{"compound": "La2SnGe2", "space_group": "P4/mbm", "system": "neutral antisite Sn on the Ge sublattice (Sn_{Ge}), 30-atom cell, μi = μi(pure element)", "method": "r²SCAN+D3(BJ)-ATM", "remark": "doubtful: it includes the strain energy of another functional's geometry", "formation energy E_f [eV]": 0.31}
{"compound": "W2Mo2S5Te3", "space_group": "P3m1", "system": "neutral vacancy on the Te sublattice (V_{Te}) (site 1 of 3), periodic cell with 48 atoms", "method": "LDA", "total magnetic moment per cell [μ_B]": 0.003, "largest local magnetic moment (spin contribution) [μ_B]": 0.000}
{"compound": "Ti3NiAg2Al15", "space_group": "Cm", "method": "v2-sregTM", "computed band-gap energy [eV]": 0.00}
{"compound": "V3AgS6(11-20)", "space_group": "R-3", "system": "5.5 Å thick film", "method": "r2SCAN", "ionization energy [eV]": 5.54}
{"compound": "RhPt2Al3", "space_group": "P4/mmm", "method": "PET-OMAD-S (machine-learned potential)", "minimum optical phonon frequency ω_min at the Γ point (imaginary modes negative) [cm⁻¹]": 56.26}
{"compound": "Sr2Au3Ga6(10-10)", "space_group": "P-62m", "system": "6.8 Å thick film", "method": "r2SCAN", "computed band-gap energy [eV]": 0.00}
{"compound": "Ga2AsSb", "space_group": "P1", "system": "P replacing Sb (P_{Sb}) (site 3 of 4), 1 of 8 replaced", "method": "r²SCAN0", "computed largest gap near EF [eV]": 1.774, "computed energy of the lowest unoccupied state relative to the highest occupied state [eV]": 1.774, "observed": "undoped GaAs0.5Sb0.5 (alloy, F-43m): band gap = 0.81 eV"}
{"compound": "InBi", "space_group": "Pmmn", "method": "HISS+SOC", "computed band-gap energy [eV]": 0.00}
{"compound": "RhHg2", "space_group": "P4/mmm", "system": "Zn replacing Hg (Zn_{Hg}), 1 of 16 replaced", "method": "PBEsol", "substitution energy [eV]": -0.15}
{"compound": "Y2TeSe2", "space_group": "C2/m", "method": "PET-MAD-S 1.6 (machine-learned potential)", "θD from the mean sound velocity [K]": 245.6}
{"compound": "rock-salt InP", "space_group": "Fm-3m", "system": "S substituting for P, 1 in 16", "method": "r2SCAN", "average DOS within approximately ±0.4 eV of the Fermi level [states/eV per atom]": 0.409}
{"compound": "InGaB2N4", "space_group": "I-42m", "system": "neutral vacancy on the B sublattice (V_{B}), 32-atom cell, μi = μi(pure element)", "method": "r2SCAN", "formation energy E_f [eV]": 6.08}
{"compound": "YAlGe", "space_group": "I4/mmm", "system": "neutral vacancy on the Al sublattice (V_{Al}), 30-atom cell, μi = μi(pure element)", "method": "r²SCAN+rVV10", "formation energy E_f [eV]": 0.32}
{"compound": "Cu2GeTe3", "space_group": "Cm", "method": "r2SCAN", "unit cell dimension b [angstrom]": 12.65, "cell parameter along the c axis [angstrom]": 4.289}
{"compound": "HgZn2SeTe2", "space_group": "P3m1", "system": "neutral antisite Hg on the Zn sublattice (Hg_{Zn}) (site 4 of 4), periodic cell with 36 atoms", "method": "PBEsol", "computed energy of the lowest unoccupied state relative to the highest occupied state [eV]": 0.000}
{"compound": "Co2Si-type Pd2Sn(010)", "system": "8.7 Å thick film", "method": "BLYP", "work function [eV]": 4.12}
{"compound": "PuSb", "space_group": "Fm-3m", "method": "HSEsol", "remark": "doubtful: the cells may be in different spin or electronic states, so their differences needn't come from the stated change", "magnetization M [μB/atom]": 2.54, "observed": "saturation moment per atom = 0.34 μB (single crystal, 5 K, SQUID magnetization)"}
{"compound": "La3ScZn4(110)", "space_group": "P4/mmm", "system": "7.4 Å thick film", "method": "HSE06", "computed band-gap energy [eV]": 0.00}
{"compound": "Mg2Zn3Se2Te3(11-20)", "space_group": "R3m", "system": "4.3 Å thick film", "method": "LDA", "electron affinity [eV]": 3.33}
{"compound": "MgCdZn2Se4", "space_group": "I-42m", "system": "P replacing Se (P_{Se}), 1 of 16 replaced", "method": "r2SCAN", "substitution energy [eV]": 2.42}
{"compound": "RaSr2F6(100)", "space_group": "I4/mmm", "system": "4.2 Å thick film", "method": "HSE06", "surface formation energy [J m⁻²]": 0.42}
{"compound": "In2Ga2AsSb3", "space_group": "Amm2", "method": "r²SCAN+D3(BJ)-ATM", "enthalpy of formation [eV atom⁻¹]": -0.22}
{"compound": "Y2Al3Si2(100)", "space_group": "C2/m", "system": "14.9 Å thick film", "method": "HSE06", "work function [eV]": 3.66}
{"compound": "Ti2W2CN(100)", "space_group": "I-4m2", "system": "6.3 Å thick film", "method": "vdW-DF", "average DOS within approximately ±0.2 eV of the Fermi level [states/eV per atom]": 0.696}
{"compound": "NbW3CN3", "space_group": "P-6m2", "system": "Ta replacing W (Ta_{W}), 1 of 9 replaced", "method": "HSE06", "substitution energy [eV]": -2.14}
{"compound": "BaScIrO6(11-20)", "space_group": "P312", "system": "5.3 Å thick film", "method": "PBEsol", "magnetization M [μB/atom]": 0.00}
{"compound": "Nb2MoCN2", "space_group": "P3m1", "method": "AM05", "average DOS within approximately ±0.4 eV of the Fermi level [states/eV per atom]": 0.233}
{"compound": "CaNiCN", "space_group": "P4/nmm", "system": "O replacing N (O_{N}), 1 of 8 replaced", "method": "HSE06", "average DOS within approximately ±0.4 eV of the Fermi level [states/eV per atom]": 0.201}
{"compound": "Sc5HfN6(010)", "space_group": "C2/m", "system": "9.5 Å thick film", "method": "HSE06", "remark": "doubtful: it includes the strain energy of another functional's geometry", "surface formation energy [J m⁻²]": 2.88}
{"compound": "PtAs", "space_group": "P63/mmc", "method": "HISS", "computed band-gap energy [eV]": 0.00}
{"compound": "Zr2Ta3Ge4", "space_group": "P2_1/c", "method": "PET-OMAD-S (machine-learned potential)", "G_VRH [GPa]": 86.25, "Young's modulus (Voigt–Reuss–Hill average) [GPa]": 219.1, "Voigt-Reuss-Hill Poisson ratio ν_VRH": 0.270, "longitudinal sound velocity vl (polycrystalline) [km s⁻¹]": 4.992, "vt (polycrystal) [km s⁻¹]": 2.802, "θD from the mean sound velocity [K]": 360.6}
{"compound": "SiGe", "space_group": "P3m1", "system": "S replacing Ge (S_{Ge}) (site 1 of 3), 1 of 12 replaced", "method": "GFN1-xTB (tight binding)", "computed largest gap near EF [eV]": 0.501, "computed energy of the lowest unoccupied state relative to the highest occupied state [eV]": 0.501, "observed": "Si0.5Ge0.5 (alloy, amorphous): optical gap = 1.45 eV (film, hydrogenated a-Si,Ge:H, about 50 at.% Ge, glow discharge, Tauc plot)"}